{"formula": "InBr", "sg": "Cmcm, #63", "xc": "HSE06 hybrid DFT", "computed least direct gap [eV]": 1.67, "experiment": "smallest direct gap 2.33 eV (2 K, polarised reflection)"}
{"formula": "Na2UTe2O10", "sg": "C2/m", "xc": "HSE06 hybrid DFT", "computed least direct gap [eV]": 4.04}